Computed values

At the r²SCAN+rVV10 level, LaRuGe [P4/nmm, tetragonal] shows a formation energy from the elements of -0.7 eV atom⁻¹.
At the r²SCAN level, Cs2SnGe3O9 [P63/m, hexagonal] shows a theoretical minimum direct band gap of 3.77 eV.
According to r²SCAN, CaBe3O4 [C2, monoclinic] has a formation energy from the elements of -2.8 eV atom⁻¹.
According to HSE06, Cs2NaYCl6 [Fm-3m] has an atomic volume of 32 A^3/atom. In the lab, Cs2NaYCl6 (Fm-3m) shows a volume of 30.97 Å³/atom (diffraction).
According to DD-r²SCANH with spin-orbit coupling, Sr2BiScO6 [Fm-3m] has a theoretical Eg of 5.0 eV.
According to PBE, Cr2B5 [P-6m2, hexagonal] has a magnetization M of 0.0 μ_B/atom.
According to HSEsol, SrCu2ThTe4 [C2/m, monoclinic] has an atomic volume of 30 A^3/atom.
According to r²SCAN, SiO2 [I-42d, tetragonal] has a bulk modulus of 201 GPa. Experiment gives SiO2 (P42/mnm) a bulk modulus of 300 GPa (polycrystal, ultrasonic velocities and Archimedes density).
At the r²SCAN level, SrIr2Pt2Si4 [P42mc] shows a magnetization M of 0.0 μ_B/atom.
At the PBEsol+U+V (U and V by linear response) level, Rb2NaNiF6 [I4/mmm] (element: Ni) shows a PBEsol+U+V max. site moment of 0.84 μB.
At the r²SCAN level, Lu4Zr3O12 [P-1, triclinic] shows a ρ of 8.00 g/cm3, a decomposition energy ΔEd (compound minus competing phases) of -18 meV atom⁻¹ and an atomisation energy per atom of 7.43 eV atom⁻¹.
At the r²SCAN level, Al2Te3 [Cc, monoclinic] shows a theoretical Eg of 1.8 eV. Experiment gives Al2Te3 (hexagonal, P63mc) a band gap of 2.3 eV.
At the r²SCAN level, BaSb2O4 [C2/c, monoclinic] shows a formation energy from the elements of -1.9 eV atom⁻¹.
At the HSE06 level, GaOF [Pmmn, orthorhombic] shows a theoretical Eg of 5.1 eV.
At the PBE with spin-orbit coupling in second variation level, Li3Mn2NiAs3 [P4/nmm, tetragonal] shows a PBE magnetic anisotropy constant K of 0.51 MJ/m³, a GGA-PBE anisotropy energy E_MAE per magnetic atom of 0.236 meV and a PBE orbital magnetic moment of the most magnetic atom of 0.023 μB.
According to PBE, ScSbO4 [Cmmm, orthorhombic] has a ρ of 5.21 g/cm3 and an atomisation energy per atom of 5.50 eV atom⁻¹.